Within RPBE, the (0001) surface of WFe2 Laves phase (slab: large) is found to have a DFT-RPBE adsorption energy E_ads of H of -0.69 eV.

Within RPA, on RPBE's structures, the (10-14) surface of ordered Zr0.5Ti0.5N in R-3m, #166 is found to have an E_ads^RPA(CO) of -0.52 eV.

Within HSE, ordered Sr0.5Ca0.5HfO3 in Imm2, #44 is found to have a theoretical E_gap of 5.76 eV.

Ga24 Ge5 O48 Si1 in P2/m, #10 was studied in r2SCANh, where its net magnetic moment μ equals 0.00 Bohr magnetons per atom.

KCu2VS4 in Ama2 was studied in r2SCAN, without spin-orbit coupling, over all directions, where its CBM effective mass equals 4.53 m₀.

Within DFT-LDA, In1 O2 Pb1 in R-3m, #166 is found to have a cell volume per atom of 16.1 A^3/atom.

The (103) surface of Ge2 Pt5 Rb1 in Immm, #71 was studied in r²SCAN, where its work function Φ equals 3.81 eV.

Within r²SCAN, Np1 O4 Ta1 in P2/c, #13 is found to have a formation enthalpy of -3.37 eV atom⁻¹.

Within r²SCAN, Cs12MnIr3F28 in Immm is found to have a cell volume per atom of 20.4 A^3/atom.

Interstitial Ni in orthorhombic calcium metagermanate perovskite was studied in the study of a defect in DD-RSH-CAM (with r2SCAN's lattice and size correction), where its EC − ED (DD-RSH-CAM) equals 0.20 eV and its DD-RSH-CAM depth of the defect's deepest level from the nearer band edge equals 1.28 eV.

Within r²SCAN, Ag1 Li18 O36 Ta17 in Amm2, #38 is found to have a B0 of 165 GPa.

Al1 Ga2 N3 in Imm2, #44 was studied in r2SCAN+rVV10, where its theoretical direct gap Eg^dir equals 2.96 eV. When Al1 Ga2 N3 (alloy, P63mc) is measured, the band gap is 4.09 eV (film, photoluminescence peak).

Al1 Ru1 Sc1 in P-6m2, #187 was studied in r²SCAN, where its cell volume per atom equals 17.0 A^3/atom.

Within GGA-PBEsol, S4 Y5 in I4/m, #87 is found to have a B0 of 89 GPa.

Within r2SCAN+rVV10, the (311) surface of Au2 Ba1 Bi4 in P42/mnm, #136 is found to have a surface energy γ of 0.55 J/m2.

In2 S3 Te1 Zn1 in Pm, #6 was studied in r2SCAN+rVV10, where its shear modulus equals 18 GPa and its modulus of elasticity equals 47 GPa.

La2 O2 Pb1 in I4/mmm, #139 was studied in r²SCAN, where its density equals 7.06 g/cm^3, its decomposition energy (negative if stable) equals -48 meV/atom, its E_coh equals 6.03 eV atom⁻¹ and its density of states at the Fermi level equals 0.29 per eV per atom.

Within r²SCAN, the (11-21) surface of Ir2 Mo1 Ti3 in P-3m1, #164 is found to have a surface energy γ of 3.04 J/m2.

Within r²SCAN, Au5 Ca1 in F-43m, #216 is found to have a formation enthalpy of -0.44 eV atom⁻¹.

Within the single-layer tool (HSE06, on r2SCAN+D4's structure), WO2F2 (tungsten dioxydifluoride) in Pmc21, #26 is found to have a free-standing single-layer band gap calculated with the HSE06 hybrid functional of 3.83 eV.

In4 Pt3 Sr2 in P-62m, #189 was studied in r²SCAN, where its B0 equals 79 GPa.

Ag2ZnSiS4 in I-42m was studied in r²SCAN, where its theoretical direct gap Eg^dir equals 1.80 eV. As measured, Ag2ZnSiS4 (Pc) has an optical gap of 3.28 eV.

The (20-1) surface of Ge4 Hf4 Ni1 in C2/m, #12 (NSP calculation) was studied in r²SCAN, where its surface energy γ equals 1.48 J/m2.

The (010) surface of C1 Ga3 N3 Si1 in Pm, #6 was studied in r²SCAN, where its surface energy γ equals 2.21 J/m2.